Simulation summary

According to DFT (PBEsol), orthorhombic ZrTi₃Ge₂ [Fmm2] (under uniaxial strain of +2.4% in the [100] direction) has a mean atomic volume of 16.9 Å3/atom.
According to DFT (PBEsol), orthorhombic Nb₂MnIr₃ [Cmmm] (FM configuration) has a mean atomic volume of 14.5 Å3/atom.
At the DFT (r2SCAN) level, LiNbO3-type ZnTiO₃ [R3c] (under uniaxial strain of +2.4% in the [0001] direction) shows a mean atomic volume of 10.4 Å3/atom.
At the DFT (r2SCAN) level, tetragonal BeHg₄Te₅ [I4̄] ((001) biaxial strain, ε = +0.8%) shows a mean atomic volume of 32.6 Å3/atom.
At the MS-B86bl level, Y3AuZn2Al3 [P-62m] shows a mean atomic volume of 20.5 Å3/atom.
According to PBEsol0, LiH3N3C3S3Cl [R3m] has a mean atomic volume of 16.0 Å3/atom.
According to r²SCAN+D3(BJ), orthorhombic GeBrF₃ [Cmc2₁] (at 3 GPa) has a mean atomic volume of 16.8 Å3/atom.
At the DFT (PBEsol) level, BaAu3Si [P4/nmm] shows a mean atomic volume of 22.0 Å3/atom.
According to PET-OMat-S (machine-learned potential), orthorhombic FeAu₅ [Cmmm] (remark: not the ground state) has a mean atomic volume of 17.2 Å3/atom.
In the lab, unstrained SiO2 (C2221) shows a volume of 15.08 Å³/atom (diffraction). At the MS-B86bl level, orthorhombic tridymite (SiO2) [C2221] (-2% uniaxial strain along [100]) shows a mean atomic volume of 15.6 Å3/atom.
According to DFT (PBEsol), tetragonal CaFeCoSiGe [P4mm] has a mean atomic volume of 15.2 Å3/atom.
According to DFT (r2SCAN), rhombohedral La₆TaO₁₂ [R3̄] has a mean atomic volume of 16.1 Å3/atom.
At the hybrid DFT (HSE06) level, monoclinic LuCoGaO₄ [Cm] (at 6 GPa) shows a mean atomic volume of 11.6 Å3/atom.
In the lab, unstrained PdCu3 (Pm-3m) shows a volume of 12.56 Å³/atom (diffraction). At the PET-OMAD-S (machine-learned potential) level, Cu3Au-type PdCu₃ (under uniaxial strain of +2% in the [001] direction) shows a mean atomic volume of 12.3 Å3/atom.
At the PET-OMat-S (machine-learned potential) level, rhombohedral Ba₄CaTe₅ [R3̄m] ((0001) biaxial strain, ε = +3%) shows a mean atomic volume of 43.3 Å3/atom.
According to DFT (PBEsol), orthorhombic Cu₃W₁₃ [Amm2] has a mean atomic volume of 15.1 Å3/atom.
At the SevenNet-l3i5 (machine-learned potential) level, orthorhombic TaNb₂N₃ [Immm] (at 3 GPa) shows a mean atomic volume of 10.9 Å3/atom.
At the DFT (PBEsol) level, orthorhombic RbKC₂O₂ [Cmcm] (under uniaxial strain of +3% in the [010] direction) shows a mean atomic volume of 17.6 Å3/atom.
At the r²SCAN+rVV10 level, tetragonal MgPd₅Cu₂ [I4/mmm] shows a mean atomic volume of 14.0 Å3/atom.
At the hybrid DFT (HSE06) level, tetragonal Hf₅Hg₄Al [P4/mmm] shows a mean atomic volume of 20.3 Å3/atom.
At the HSE06+D3(BJ) level, monoclinic TaPt₂Se₃Te₃ [Cm] (at 2 GPa) shows a mean atomic volume of 21.9 Å3/atom.
According to r²SCAN+rVV10, Ti2SnS3Se3 [P3m1] has a mean atomic volume of 22.0 Å3/atom.
At the DFT (r2SCAN) level, CaSeO3 [P21/c] (+1.5% biaxial strain in the (010) plane) shows a mean atomic volume of 14.6 Å3/atom.
According to PET-OMat-S+D3(BJ) (machine-learned potential), monoclinic SOF₂ [P2₁/c] (at 1 GPa) has a mean atomic volume of 15.4 Å3/atom.
Experiment gives Ge2N2O (Cmc21) a volume of 13.68 Å³/atom (diffraction). According to DFT (LDA), Ge2N2O [Imm2] has a mean atomic volume of 13.3 Å3/atom.
According to AM05, tetragonal PbCdSn₂S₄ [I4/mmm] has a mean atomic volume of 23.7 Å3/atom.
At the rev-vdW-DF2 level, rhombohedral ScSb₃Se₆ [R3̄m] (R3m-ordered, unlike-pair fraction 0%) shows a mean atomic volume of 26.4 Å3/atom.
As measured, ScSb (Fm-3m) has a volume of 25.14 Å³/atom (diffraction). At the SevenNet-0 (machine-learned potential) level, rock-salt ScSb [Fm-3m] shows a mean atomic volume of 25.8 Å3/atom.
At the hybrid DFT (HSE06) level, tetragonal Ti₅MoCu₄ [P4/mmm] (remark: doubtful) shows a mean atomic volume of 14.9 Å3/atom.
According to DFT (PBEsol), rhombohedral In₄GaN₄Bi [R3m] has a mean atomic volume of 18.3 Å3/atom.
According to DFT (r2SCAN), rhombohedral Hg₇S₅SeTe [R3m] has a mean atomic volume of 27.9 Å3/atom.
At the AM05 level, tetragonal Sr₂BaPBi [P4/mmm] shows a mean atomic volume of 39.7 Å3/atom.